Simulation summary

- ScInGa₂O₆ in P3̄m1: PBE conduction-band effective mass 0.30 m₀
- fergusonite LuTaO₄ (010) in C2/c, 10.9 Å film: PBE specific surface energy 1.32 J/m2
- hexagonal InN, Pb_In, 1 in 18: r2SCAN substitution energy E_sub 1.96 eV
- HfTiO₄ in P2/c: PBE Γ-point frequency of the computational cell's topmost phonon branch 790.5 cm⁻¹
- Ti₂CN (110) in P4/mmm, 8.6 Å film: LDA (remark: doubtful: it includes the strain energy of another functional's geometry) specific surface energy 1.93 J/m2
- Ga6Te3Se2S, sheet: r2SCAN average nearest-neighbor distance 2.485 Å, thickness between the outermost atoms 4.882 Å, lattice parameter along the a axis 6.765 Å, average distance between Se and its 3 nearest neighbours 2.526 Å, average distance between S and its 3 nearest neighbours 2.400 Å
- ZrSnSe₄ in P2/m, Bi_Sn, 1 in 4: MACE-MPA-0 (machine-learned potential) (remark: doubtful: it includes the strain energy of another functional's geometry) substitution energy E_sub 0.32 eV
- AlTaO₄ (010) in Pbcn, 5.6 Å film: PBEsol average nearest-neighbor distance 1.803 Å, z_max − z_min of the slab's atomic positions 4.397 Å, closest atom–atom distance 1.767 Å
- HfTaSi₂ in R3̄m: PBEsol lowest optical phonon frequency at Γ (imaginary shown as negative) 116.2 cm⁻¹
- rutile VO₂ in P4₂/mnm: PBEsol (remark: doubtful) volume per atom 9.6 Å³ per atom; vs experiment: volume = 9.77 Å³/atom (diffraction)
- TaWGeSi3 in Amm2, (010) surface, 9.2 Å film: MS2 (remark: doubtful: it includes the strain energy of another functional's geometry) specific surface energy 2.34 J/m2
- Sc₄AlInN₆ in Cmmm: r2SCAN (remark: doubtful) conduction-band effective mass 0.31 m₀
- ZrTiN in Pmn21, (100) surface, 6.3 Å film: PBEsol work function Φ 3.10 eV
- Zr₂SiGe (100) in Pmn2₁, 5.7 Å film: PBEsol D(E) averaged from about 0.2 eV below to about 0.2 eV above EF 0.422 states/eV per atom
- AgCuIn₄ in I422: PET-OMAD-S (machine-learned potential) formation energy per atom -0.02 eV per atom
- CoNi₂Sn₂S₂ in C2/m: SevenNet-l3i5 (machine-learned potential) volume per atom 16.4 Å³ per atom